Cd1 In1 Sb1 Te1 [Pca21] by DFT-HSE06 => calculated least direct gap 0.99 eV
ZnInGaO4 (indium gallium zinc oxide) [R3m] by DFT-HSE06 => calculated least direct gap 3.04 eV, density 6.39 g/cm³, energy above competing phases 21 meV/atom [experimental value: ZnInGaO4 (R-3m): band gap = 3.27 eV (powder, optical gap), density = 6.1 g/cm³ (single crystal, epitaxial film, X-ray reflectivity)]
Sm6NpO12 [R-3] by DFT-HSE06 (remark: 4f levels left out) => calculated least direct gap 3.73 eV, calculated band gap with spin-orbit coupling 3.39 eV
γ-magnesium orthogermanate by DFT-HSE06 => calculated least direct gap 5.19 eV [experimental value: Mg2GeO4 (spinel, Fd-3m): optical gap = 5.1 eV (film, spectroscopic ellipsometry)]
Al2TeSe2 [I41md] by DFT-HSE06 => calculated least direct gap 3.40 eV
Ge1 In2 N4 Zn1 [Pc] by DFT-HSE06 => calculated least direct gap 1.63 eV
Br7 Hg6 Sb5 [Pa-3] by DFT-HSE06 => calculated least direct gap 1.98 eV
α-bismuth ferrite by DFT-HSE06 => calculated least direct gap 3.48 eV
Pb3Zn3V2TeO14 [P321] by DFT-HSE06 => calculated least direct gap 4.71 eV
Ga1 O3 V1 [R-3] by r²SCAN+U => calculated least direct gap 1.48 eV
Pt2Sc2O7 [Fd-3m] by DFT-HSE06 => calculated least direct gap 4.06 eV
K2 Sn1 Te3 [Cmce] by DFT-HSE06 => calculated least direct gap 1.65 eV
Li2 Si1 Te4 Zn1 [I-42m] by DFT-HSE06 => calculated least direct gap 1.82 eV
orthorhombic strontium zirconate [Pnma] by DFT-HSE06 => calculated least direct gap 5.38 eV, calculated band gap with spin-orbit coupling 5.33 eV
Hg3 S2 Se1 [Cc] by DFT-HSE06 => calculated least direct gap 0.15 eV, density 7.61 g/cm³, energy above competing phases 3 meV/atom
Ca2 O8 Pt3 [R-3m] by DFT-HSE06 => calculated least direct gap 3.08 eV
Cu4 S4 Ti1 [I-42m] by r²SCANh => calculated least direct gap 2.57 eV, density 4.60 g/cm³, energy above competing phases -60 meV/atom
ordered Mg0.75Zn0.25Se [P-43m] by DFT-HSE06 => calculated least direct gap 3.25 eV
Ca1 Hf1 N2 [R-3m] by DFT-HSE06 => calculated least direct gap 2.31 eV
Mg4 P3 Rb1 [P4/mmm] by DFT-HSE06 => calculated least direct gap 2.16 eV, calculated band gap with spin-orbit coupling 1.92 eV
marcasite-type NiSe2 [Pnnm] by DFT-r2SCAN => calculated least direct gap 0.54 eV
DyAlO3 (dysprosium aluminate) [Pnma] by DFT-HSE06 (remark: 4f levels left out) => calculated least direct gap 7.47 eV, calculated band gap with spin-orbit coupling 7.40 eV
O4 Sn1 Zr1 [P2/c] by DFT-HSE06 => calculated least direct gap 5.47 eV, calculated band gap with spin-orbit coupling 5.30 eV
SrZnO2 [Pnma] by DFT-HSE06 => calculated least direct gap 3.85 eV [experimental value: SrZnO2 (Pnma): band gap = 3.95 eV (nanostructure, optical absorption edge)]